Calculated properties

Crystal; Symmetry; System; Functional; Result; measured
(001) TlPbPO₄ surface; Pnma, #62; against: CdTe; HSE06, with the vacuum from r2SCAN+rVV10; "ionisation energy by HSE06 6.23 eV; electron affinity by HSE06 1.61 eV"; -
kesterite Cu2ZnGeS4; I-4; (100) surface; HSE06, with the vacuum from r2SCAN+rVV10; "ionisation energy by HSE06 6.65 eV; electron affinity by HSE06 at the most stable face 4.48 eV"; -
(101) CuAlSeS surface; I2₁2₁2₁, #24; -; HSE06, with the vacuum from r2SCAN+rVV10; "ionisation energy by HSE06 6.17 eV; electron affinity by HSE06 3.52 eV"; -
(101̄0) HgInIO₆ surface; P321, #150; -; HSE06, with the vacuum from r2SCAN+rVV10; "ionisation energy by HSE06 8.93 eV; electron affinity by HSE06 at the most stable face 7.08 eV"; -
(100) defect chalcopyrite CdAl₂Te₄ surface; -; -; HSE06, with the vacuum from r2SCAN+rVV10; "ionisation energy by HSE06 6.39 eV; electron affinity by HSE06 at the most stable face 3.92 eV"; -
(010) HgSeSO₇ surface; P2₁/c, #14; -; HSE06, with the vacuum from r2SCAN+rVV10; "ionisation energy by HSE06 9.67 eV; electron affinity by HSE06 at the most stable face 5.79 eV"; -
Na2CdBr2F2; I4/mmm; (112) surface; HSE06, with the vacuum from r2SCAN+rVV10; "ionisation energy by HSE06 7.64 eV; electron affinity by HSE06 3.27 eV"; -
(101) PdSiI₄ surface; I4̄, #82; -; HSE06, with the vacuum from r2SCAN+rVV10; "ionisation energy by HSE06 5.22 eV; electron affinity by HSE06 3.46 eV"; -
(112̄0) ZnGa₂ZrN₄ surface; R3m, #160; -; HSE06, with the vacuum from r2SCAN; "ionisation energy by HSE06 5.39 eV; electron affinity by HSE06 2.47 eV"; -
(0001) ilmenite-type magnesium metastannate surface; R3̄, #148; against: InP; HSE06, with the vacuum from r2SCAN+rVV10; "ionisation energy by HSE06 6.90 eV; electron affinity by HSE06 2.34 eV"; -
(011̄) HgVO₃ surface; P1̄, #2; -; HSE06, with the vacuum from r2SCAN+rVV10; "ionisation energy by HSE06 8.00 eV; electron affinity by HSE06 at the most stable face 5.26 eV"; -
indium oxyiodide (InOI); Pmmn, #59; (001) face; HSE06, with the vacuum from r2SCAN+rVV10; "ionisation energy by HSE06 6.37 eV; electron affinity by HSE06 at the most stable face 4.16 eV"; -
ThOS; P4/nmm; (001) surface; HSE06, with the vacuum from r2SCAN+rVV10; "ionisation energy by HSE06 6.91 eV; electron affinity by HSE06 4.90 eV"; -
sodium hexachlorostannate (Na₂SnCl₆); R3̄, #148; (011̄5) face, against: GaAs; HSE06, with the vacuum from r2SCAN+rVV10; "ionisation energy by HSE06 8.49 eV; electron affinity by HSE06 4.02 eV"; -
(001) AsTeI surface; P2₁/m, #11; -; HSE06, with the vacuum from r2SCAN+rVV10; "ionisation energy by HSE06 5.77 eV; electron affinity by HSE06 4.45 eV"; -
(100) α-germanium monosulfide surface; -; -; HSE06, with the vacuum from r2SCAN+rVV10; "ionisation energy by HSE06 5.17 eV; electron affinity by HSE06 at the most stable face 3.50 eV"; "GeS (Pnma): electron affinity 4.11 eV (photoemission ionisation energy minus band gap); GeS (orthorhombic layered, Pnma): ionisation energy 5.74 eV (XPS)"
(0001) Sn₂Sb₂O₃F₁₂ surface; R3̄c, #167; -; HSE06, with the vacuum from r2SCAN+rVV10; "ionisation energy by HSE06 11.39 eV; electron affinity by HSE06 at the most stable face 7.27 eV"; -
(0001) ilmenite-type calcium stannate surface; -; against: InP; HSE06, with the vacuum from r2SCAN+rVV10; "ionisation energy by HSE06 5.12 eV; electron affinity by HSE06 0.28 eV"; CaSnO3 (Pnma): ionisation energy 8.305 eV (film, 12 nm, in situ UPS)
tungsten difluoride dioxide (WO₂F₂); Fmm2, #42; (010) face; HSE06, with the vacuum from r2SCAN+rVV10; "ionisation energy by HSE06 9.93 eV; electron affinity by HSE06 at the most stable face 5.52 eV"; -
GaCl; C2/m; (001) surface; HSE06, with the vacuum from r2SCAN+rVV10; "ionisation energy by HSE06 5.06 eV; electron affinity by HSE06 at the most stable face 3.82 eV"; -
Y2O2(SeO3); P21/m; (001) surface; HSE06, with the vacuum from r2SCAN+rVV10; "ionisation energy by HSE06 6.99 eV; electron affinity by HSE06 1.33 eV"; -
silver metasilicate (Ag₂SiO₃); P2₁2₁2₁, #19; (011) face; HSE06, with the vacuum from r2SCAN+rVV10; "ionisation energy by HSE06 5.99 eV; electron affinity by HSE06 at the most stable face 3.97 eV"; -
(101) PbHfF₈ surface; I4̄m2, #119; -; HSE06, with the vacuum from r2SCAN+rVV10; "ionisation energy by HSE06 11.93 eV; electron affinity by HSE06 7.47 eV"; -
(100) CuBe₂AlTe₄ surface; I4̄, #82; -; HSE06, with the vacuum from r2SCAN+rVV10; "ionisation energy by HSE06 5.33 eV; electron affinity by HSE06 at the most stable face 3.03 eV"; -